First-principles data

r2SCAN gives a (11-2)-oriented surface of Rh16Pt7Ge in Cm a specific surface energy of 2.31 J/m2. r²SCAN+rVV10 predicts that Rb3GaSb2 in Ibam has a net spin moment of 0.00 Bohr magnetons per atom. r2SCAN predicts that Mn6Co5In in Cmmm has a calculated bandgap of 0.00 eV. r2SCAN predicts that Hf20BC4N15 in R3m (nonmagnetic calculation) has an average volume per atom of 11.9 Å³/atom. r2SCAN predicts that PaOsAl2 in Fm-3m has an average volume per atom of 17.6 Å³/atom. r²SCAN, against HSE06's band edges gives the point defect H_i in tetragonal lead tetroxide a donor transition level below the conduction band minimum of 0.45 eV, an ionisation energy of the defect's deepest level with respect to the closer band edge of 0.45 eV, an acceptor level position above Ev of 1.64 eV and a formation energy of H_i⁺ at the VBM relative to H2 gas of -1.11 eV. r2SCAN gives the (013) surface of HfMoAl in Imma a specific surface energy of 2.33 J/m2. HSE06 with spin-orbit coupling where it matters, at 300 K predicts that CdSiN2 in Pna21 has a hole density-of-states effective mass (HSE06) of 2.05 mₑ. r²SCAN, for its lowest face predicts that Ta2Al4C5 in R-3m has an E_surf of 1.14 J/m2 and an electron work function of 3.67 eV. r2SCAN gives ScZr4N4 in I4/m an average volume per atom of 13.4 Å³/atom. r²SCAN+rVV10 gives Cu2SiSe2S in Cmc21 a formation enthalpy of -0.40 eV/atom. r²SCAN+rVV10 predicts that a (110)-oriented surface of fluorite-type AuIn2 has an electron work function of 4.42 eV. the study of a defect (r²SCAN+rVV10, against HSE06's band edges) gives the point defect Cu_i in trigonal tellurium a defect formation energy (DFE) with EF at the center of the band gap, under defect-favoring growth conditions of 0.85 eV and an energy to form the interstitial from its elemental reservoir at a mid-gap Fermi level of 0.71 eV. r2SCAN gives Ca2SiN2 in P42/mbc (nonmagnetic calculation) a calculated bandgap of 0.00 eV. r2SCAN predicts that a (013)-oriented surface of HfNiSi in Pnma (nonmagnetic calculation) has an electron work function of 4.23 eV. derived from HSE06, and from the study of self-trapping (r²SCAN+rVV10, with the carrier's self-interaction removed), with any spin-orbit correction gives ilmenite-type magnesium metagermanate a calculated Eg (incl. any SOC shift) − STH level depth of 3.86 eV. r2SCAN gives the (10-10) surface of Ti5CuSb3 in P63/mcm an electron work function of 4.33 eV. PBEsol predicts that Pt2Mo-type MoNi2 in Immm has a bulk modulus K of 262 GPa. HSE06 gives MgCdTeS in P3m1 a calculated bandgap of 1.67 eV. r²SCAN+D4 gives Y3C2 in P-3m1 a density of 4.59 g/cm³, an E_compound − E_competing phases of 10 meV per atom and a DOS at the Fermi level of 0.34 per eV per atom. r²SCAN, against HSE06's band edges gives Li on Zn's site in MgZn3S4 in P-43m an acceptor level position above Ev of 0.52 eV and an ionisation energy of the defect's deepest level with respect to the closer band edge of 0.52 eV. r2SCAN predicts that strontium selenogallate in Cccm has a formation enthalpy of -1.23 eV/atom. r2SCAN predicts that W3Al2GeSi3 in C2 has a calculated bandgap of 0.00 eV. the study of a defect in DD-RSH-CAM (with r²SCAN+rVV10's lattice and size correction) gives interstitial Se in Sn3F8 in P21/c a DD-RSH-CAM donor ionization energy of 4.09 eV, a defect acceptor ionization energy EA − EV from DD-RSH-CAM of 3.25 eV and a deepest defect level from the nearest band edge (DD-RSH-CAM) of 3.18 eV. r2SCAN predicts that Ta2Ru3 in I4/mmm (remark: the magnetic order is undecided) has a net spin moment of 0.10 Bohr magnetons per atom. r2SCAN predicts that Ca3Au2Bi2 in Immm has a formation enthalpy of -0.81 eV/atom. the study of a defect (r²SCAN, against HSE06's band edges) gives the point defect B_C in Ag2Zn(CO3)2 in R-3 a defect formation energy (DFE) with EF at the center of the band gap, under defect-favoring growth conditions of 0.78 eV. r2SCAN gives VMoAs2 in Pmc21 a density of 7.71 g/cm³, an E_compound − E_competing phases of 36 meV per atom, a cohesive energy per atom of 4.46 eV/atom and a DOS at the Fermi level of 0.37 per eV per atom. r2SCAN predicts that a dilute Ag impurity in Sc2Zr3N4 in P-3m1 has an E_sol(Ag) of 2.31 eV, a dissolution energy of silver at saturation of 2.43 eV and a relaxation volume of the Ag solute of -0.9 Å^3. As measured, Hf5Ga3 (P63/mcm) has a volume of 19.48 Å³/atom (diffraction). r²SCAN+rVV10 predicts that Hf5Ga3 in P63/mcm has an average volume per atom of 19.3 Å³/atom. r²SCAN+rVV10 predicts that the neutral point defect V_O in MgGeTeO6 in P42nm has a vacancy-induced change in total magnetic moment of 0.00 μ_B. r²SCAN+rVV10 predicts that Mn5Co3 in Im-3m has a maximum atomic magnetic moment μ_max of 3.24 μ_B, a Js of 1.69 T, a magnitude of the spin polarisation of the Fermi-level density of states of 38 % and a ferromagnetic stabilization energy relative to the lowest competing magnetic order of -186 meV per magnetic atom.